* RuPdZnPb (No. 99), -1.6% (001) biaxial strain: PBEsol calculated electronic band gap 0.00 eV
* La₂Zr₂O₇ pyrochlore, uniaxially strained by +0.5% along [111]: PW91 calculated electronic band gap 3.93 eV
* B₄AlSbAs₄ (No. 8), shear strain of +4.5% between the [010] and [001] directions: PBE calculated electronic band gap 0.46 eV
* InGaZnO₄ (No. 160), +3% uniaxial deformation along [0001], cell otherwise fixed: PBEsol calculated electronic band gap 0.98 eV [experiment: unstrained InGaZnO4 (R-3m): band gap = 3.27 eV (powder, optical gap)]